Formula  Space group  System  experimental value  Method  Remark  Volume [Å³/atom]
Mn3AsTe4  I-42m, tetragonal  -  -  r²SCAN  not the ground state  32.5
AgPdSn  Amm2, orthorhombic  -  -  PET-OMat-S (machine-learned potential)  -  19.0
CsAuH3  I4/mmm, tetragonal  -  -  r²SCAN  -  18.8
Sc2Ag3  I4/mmm  at 2.5 GPa  -  PET-OMat-S (machine-learned potential)  -  19.0
GeS2  Pna2_1, orthorhombic  -  GeS2 (I-42d): volume 22.88 Å³/atom (diffraction)  PET-OMAD-S+D3(BJ) (machine-learned potential)  -  21.4
Y2Lu2O  P4/mmm, tetragonal  -  -  AM05  -  22.4
Zn5Cu4  I4/mmm, tetragonal  under an applied pressure of 8 GPa  -  PBEsol  -  11.8
Mg2IrCu3  R-3m, rhombohedral  -  -  SevenNet-0 (machine-learned potential)  -  14.9
NaO  P6_3/mmc, hexagonal  -  NaO (P-62m): volume 12.48 Å³/atom (diffraction)  AM05  -  12.7
Y4N3  Pm-3m, cubic  -  -  HSE06  -  16.7
NiIn2  Fm-3m  -  -  MS2  -  19.2
Al7As5Sb2  R3m, rhombohedral  under an applied pressure of 6 GPa  -  PBEsol  -  22.7